DFT results

compound & space group & case & functional & result & observed \\
\hline
MgCu2-type Al2Sc & - & -1.5% [111] uniaxial strain & PBEsol & a-axis length 7.505 angstrom; density 3.110 g/cm^3; avg. NN distance r_NN 2.786 angstrom; shortest Sc–neighbor distance in the first coordination shell 3.085 angstrom; longest center-to-vertex distance in the Sc coordination polyhedron 3.261 angstrom; ⟨ε_⊥⟩ 0.312 % & unstrained Al2Sc (Fd-3m): a = 7.58 Å (powder XRD), density = 3.017 g/cm³ (X-ray density) \\
L10 FeNi & - & (001)-plane biaxial strain: +0.5% & PBE & a-axis length 2.527 angstrom; cell parameter along the c axis 3.559 angstrom; density 8.369 g/cm^3; avg. NN distance r_NN 2.522 angstrom; shortest Ni–neighbor distance in the first coordination shell 2.522 angstrom; longest center-to-vertex distance in the Ni coordination polyhedron 2.527 angstrom & unstrained FeNi (tetrataenite, P4/mmm): a = 2.533, c = 3.582 Å (X-ray diffraction), density = 8.28 g/cm³ \\
PdSnTh & F-43m & - & r²SCAN & a-axis length 6.779 angstrom; density 9.748 g/cm^3; avg. NN distance r_NN 2.935 angstrom & - \\
S6Se2SnW3 & Pm & (001)-plane biaxial strain: +3% & PBE+D3(BJ) & a-axis length 6.043 angstrom; b lattice parameter 3.365 angstrom; cell parameter along the c axis 11.99 angstrom; density 6.950 g/cm^3; avg. NN distance r_NN 2.467 angstrom; shortest S–neighbor distance in the first coordination shell 2.387 angstrom & - \\
TiWO5 & Amm2 & - & PBE & a-axis length 3.780 angstrom; b lattice parameter 3.814 angstrom; cell parameter along the c axis 12.84 angstrom; density 5.591 g/cm^3; avg. NN distance r_NN 1.890 angstrom; shortest O–neighbor distance in the first coordination shell 1.811 angstrom & - \\
Al3As4In3N2 & P3m1 & at 1 gigapascals & PBEsol & a-axis length 3.836 angstrom; cell parameter along the c axis 19.38 angstrom; density 5.064 g/cm^3; avg. NN distance r_NN 2.277 angstrom; shortest Al–neighbor distance in the first coordination shell 1.877 angstrom; longest center-to-vertex distance in the Al coordination polyhedron 2.450 angstrom & - \\
Co4CuRu & C2/m & - & PBE & a-axis length 8.477 angstrom; b lattice parameter 2.552 angstrom; cell parameter along the c axis 7.088 angstrom; density 9.569 g/cm^3; avg. NN distance r_NN 2.500 angstrom; lattice angle β of the conventional cell 115.0 degrees & - \\
Pt4CoAl3 & P3m1 & - & PBEsol & a-axis length 2.844 angstrom; cell parameter along the c axis 16.22 angstrom; density 13.45 g/cm^3; avg. NN distance r_NN 2.535 angstrom & - \\
GeNi6Pd2Si7 & Pm & -0.75% [010] uniaxial strain & PBEsol & a-axis length 7.762 angstrom; b lattice parameter 3.359 angstrom; cell parameter along the c axis 7.806 angstrom; density 6.831 g/cm^3; avg. NN distance r_NN 2.305 angstrom; shortest Ni–neighbor distance in the first coordination shell 2.239 angstrom & - \\
N2SiZn & R-3m & - & r²SCAN & a-axis length 2.821 angstrom; cell parameter along the c axis 14.91 angstrom; density 5.889 g/cm^3; avg. NN distance r_NN 1.986 angstrom; shortest Si–neighbor distance in the first coordination shell 1.915 angstrom; longest center-to-vertex distance in the Si coordination polyhedron 1.915 angstrom & - \\
Mo2SeTe3 & P3m1 & -1% [0001] uniaxial strain & rev-vdW-DF2 & a-axis length 3.478 angstrom; cell parameter along the c axis 13.65 angstrom; density 7.586 g/cm^3; avg. NN distance r_NN 2.671 angstrom; shortest Se–neighbor distance in the first coordination shell 2.568 angstrom; longest center-to-vertex distance in the Se coordination polyhedron 2.568 angstrom & - \\
In5PAsSb3 & R3m & - & PBEsol & a-axis length 4.460 angstrom; cell parameter along the c axis 54.73 angstrom; density 5.522 g/cm^3; avg. NN distance r_NN 2.684 angstrom & - \\
GeN4SiSn & Pm & - & PBE & a-axis length 8.162 angstrom; b lattice parameter 3.152 angstrom; cell parameter along the c axis 8.217 angstrom; density 4.920 g/cm^3; avg. NN distance r_NN 1.817 angstrom; lattice angle β of the conventional cell 118.4 degrees & - \\
ScGaN2 & R-3m & +0.75% uniaxial strain along [0001] & PBE & a-axis length 3.138 angstrom; cell parameter along the c axis 15.06 angstrom; density 5.534 g/cm^3; avg. NN distance r_NN 2.192 angstrom; shortest N–neighbor distance in the first coordination shell 2.179 angstrom; longest center-to-vertex distance in the N coordination polyhedron 2.230 angstrom & - \\
AlAsGa3P3 & Amm2 & +2.4% [100] uniaxial strain & PBE & a-axis length 4.030 angstrom; b lattice parameter 7.867 angstrom; cell parameter along the c axis 11.01 angstrom; density 3.845 g/cm^3; avg. NN distance r_NN 2.396 angstrom; shortest P–neighbor distance in the first coordination shell 2.375 angstrom & - \\
matlockite (PbFCl) & P4/nmm & - & PBEsol & a-axis length 4.066 angstrom; cell parameter along the c axis 7.185 angstrom; density 7.317 g/cm^3; avg. NN distance r_NN 2.701 angstrom; shortest Pb–neighbor distance in the first coordination shell 2.522 angstrom; longest center-to-vertex distance in the Pb coordination polyhedron 2.522 angstrom & a = 4.106, c = 7.23 Å (matlockite, 299 K, X-ray diffraction), density = 7.12 g/cm³ (matlockite, measured specific gravity) \\